{"formula": "boron nitride", "sg": "P-6m2, No. 187", "observed": "BN (phase not stated): formation enthalpy = -59.97 kcal/mol (298 K, crystalline, fluorine bomb calorimetry)", "xc": "HSE", "remark": "doubtful: it includes the strain energy of another functional's geometry", "formation energy [eV per atom]": -1.32}
{"formula": "AlInN4Sc2", "sg": "R3m, No. 160", "xc": "DD-r²SCANH", "theoretical band gap [eV]": 2.10}
{"formula": "1T-niobium(IV) telluride", "case": "2 GPa", "xc": "optB88-vdW", "lowest optical phonon at the zone centre (negative if imaginary) [cm⁻¹]": 107.6}
{"formula": "EuAgTeF", "sg": "P4/nmm", "xc": "r²SCAN", "net magnetic moment [μB per atom]": 1.75}
{"formula": "Ag8Se3Te", "sg": "P1, No. 1", "xc": "GGA-PBEsol", "theoretical band gap [eV]": 0.00}
{"formula": "312 MAX phase C2GeTi3", "case": "-1.6% (0001) biaxial strain", "xc": "GGA-PBEsol", "volume [Å³ per atom]": 11.7}
{"formula": "huanzalaite (magnesium wolframate)", "observed": "band gap = 4.95 eV (77 K, excitation threshold of thermally stimulated luminescence)", "xc": "DSH", "theoretical band gap [eV]": 6.12}
{"formula": "Zn5S2Se3", "sg": "I-4m2", "xc": "PET-OMat-S (machine-learned potential)", "mean lattice thermal conductivity at 300 K [W/(m K)]": 12.71, "lattice thermal conductivity across the c axis at 300 K [W/(m K)]": 14.18, "mean lattice thermal conductivity at 300 K with a single isotope of each element [W/(m K)]": 13.19}
{"formula": "BNiRh2Sc", "sg": "P4/mmm, No. 123", "case": "+1.5% (110) biaxial strain", "xc": "r²SCAN", "remark": "without LO-TO splitting", "highest zone-center phonon frequency [cm⁻¹]": 565}
{"formula": "Bi2ScSi2Zr", "sg": "P4mm, No. 99", "xc": "HSE", "volume [Å³ per atom]": 21.6}
{"formula": "AgZnZr2", "sg": "P4/mmm, No. 123", "xc": "r²SCAN+SOC", "formation energy [eV per atom]": -0.15}
{"formula": "GeSi2Ti2V", "sg": "Cmmm, No. 65", "xc": "r²SCAN", "remark": "without LO-TO splitting", "highest zone-center phonon frequency [cm⁻¹]": 395}